ordered In0.8Ga0.2N [I-4, No. 82]
functional: HISS
calculated Eg^dir: 1.689 eV
directionally averaged hole effective mass (harmonic mean): 0.310 m_0
lab value: In0.8Ga0.2N (alloy, P63mc): band gap 0.98 eV (film, 10 K, photoluminescence)

C10H6As4Se4 [Fmmm, No. 69]
functional: r²SCAN+D3(BJ)
calculated Eg^dir: 0.472 eV

C6N6S3 [P21/m, No. 11]
functional: DFT (LDA)
calculated Eg^dir: 1.178 eV

LaYO3 [R-3, No. 148], (11-20) plane strained biaxially by -1.5%
functional: DD-PBE0
calculated Eg^dir: 6.622 eV

Sn2MgO3 [Pmn21, No. 31], (001) plane strained biaxially by +2%
functional: WC
calculated Eg^dir: 1.582 eV

C2N2S3 [Pnma, No. 62], in the unit cell of C2N2Se3
functional: HSE06+D3(BJ)
calculated Eg^dir: 3.918 eV

ordered Cd0.5Hg0.5S0.75Se0.25 [Pm, No. 6]
functional: PBEsol0
calculated Eg^dir: 1.431 eV

Li2CuAsS4 [Pc, No. 7]
functional: DFT-PBEsol
calculated Eg^dir: 1.343 eV

In3BN4 [R-3m], at 6 GPa
functional: DFT-HSE06
calculated Eg^dir: 1.639 eV

alpha-PbO2-type SnO2 [Pbcn, No. 60], (100) plane strained biaxially by -4.5%
functional: DFT-r2SCAN
calculated Eg^dir: 2.264 eV
lab value: SnO2 (Pbcn): band gap 3.74 eV (film, optical transmission)

Hf2Te3OCl4 [Cm, No. 8]
functional: HSE06+D3
calculated Eg^dir: 1.983 eV

Fe3AlInSi3 [P-1, No. 2], (001) plane strained biaxially by -2%
functional: DFT-PBEsol
remark: doubtful: the gap is so narrow that the bands may be crossed or inverted
calculated Eg^dir: 0.184 eV

CaO2 [I4/mmm, No. 139]
functional: GLLB-SC
calculated Eg^dir: 5.727 eV

SrCaTe4 [P4/nbm], -0.8% uniaxial strain along [110]
functional: DFT-HSE06
calculated Eg^dir: 1.639 eV
E(ε) − E(0): 0.815 meV/atom
uniaxial tensile stress (negative in compression): -0.779 GPa

AuZrPO5 [C2/c, No. 15], in the unit cell of AgZrPO5
functional: DFT-HSE06
calculated Eg^dir: 3.554 eV

C2H7ClN4O5 [P21/c, No. 14], at p = 2 GPa
functional: revTPSS
calculated Eg^dir: 5.199 eV